Calculated properties

Crystal; Space group; System; observed; Theory; Remark; Result
Ag3In; P-3m1; -2.4% biaxial strain in the (0001) plane; -; PET-OMat-S (machine-learned potential); -; lowest zone-center optical phonon frequency (negative if imaginary) 48.60 cm^-1
HfPtSe3Te; -; two-dimensional crystal, biaxial in-plane strain ε = +1.6%; -; PET-MAD-S 1.6 (machine-learned potential); -; "strain energy E_s 3.958 meV/atom; average in-plane stress (tensile positive) 0.971 N/m"
CoPd3Ge2; No. 38; -; -; PBEsol; -; atomic volume 14.4 A^3/atom
B2 MgAg; -; -; volume = 16.85 Å³/atom (diffraction); CHGNet 0.3.0 (machine-learned potential); -; atomic volume 18.6 A^3/atom
ordered PbGe0.5Si2.5; No. 8; -; -; PBE; -; atomic volume 25.4 A^3/atom
MoW2S3Se3; -; sheet; -; r2SCAN; doubtful; electron affinity (EA) 4.26 eV
CaCo2O4; No. 59; -; -; r2SCAN+rVV10; -; ΔE_f -2.00 eV atom⁻¹
Co3Ir2Si10; R-3m; -; -; r2SCAN; -; average DOS within approximately ±0.4 eV of the Fermi level 0.307 states/eV per atom
zinc-blende chromium antimonide; -; -; -; r2SCAN; doubtful: it includes the strain energy of another functional's geometry; relative total energy (P63/mmc phase taken as zero) 452.1 meV/atom
SnReTe4; No. 187; P = 3 GPa; -; optB86b-vdW; -; "electron spin polarization in an energy window around E_F 1.17 %; largest local spin magnetic moment μ_spin 0.145 Bohr magnetons"
manganosite (manganese(II) oxide); -; -; longitudinal speed of sound = 6.739 km/s (rock salt, 280 K, Hill average of single-crystal constants, pulse ultrasonics), transverse speed of sound = 3.587 km/s (rock salt, single crystal, 280 K, Hill average from single-crystal constants, ultrasonic pulse), Debye temperature = 534 K (300 K, from elastic constants, derived from measured elastic moduli at T); MACE-MPA-0 (machine-learned potential); not the ground state; "longitudinal sound speed in the polycrystalline material 7.277 km s⁻¹; polycrystalline shear wave velocity 3.603 km s⁻¹; Debye temperature (elastic) 530.7 K"
In2GaN3; P3m1; -; -; PBE; -; "mass density 6.445 g/cm^3; mean distance to the closest neighbouring atom 2.071 Å; length of lattice vector a 3.455 Å; lattice constant c 8.507 Å; avg. NN distance at the N site (4 neighbors) 2.121 Å"
rock-salt lanthanum arsenide; No. 225; -; -; PBE; -; "G_VRH 41.97 GPa; Young's modulus E in the Hill approximation 104.0 GPa; elastic stiffness c11 154.3 GPa; elastic stiffness c12 22.64 GPa; elastic stiffness c44 30.81 GPa; Poisson's ratio ν_H in the Hill approximation 0.239"
SrEuAu2; Pnma; -; -; PBE+U; -; largest local spin magnetic moment μ_spin 6.750 Bohr magnetons
tetragonal zirconia; -; +2.4% equibiaxial strain in (001); -; PBEsol; -; "strain energy E_s 20.98 meV/atom; mean in-plane stress σ_∥ (positive = tensile) 12.59 GPa"
HfSc3N4; No. 221; -; -; PBE; -; lowest zone-center optical phonon frequency (negative if imaginary) 191.8 cm^-1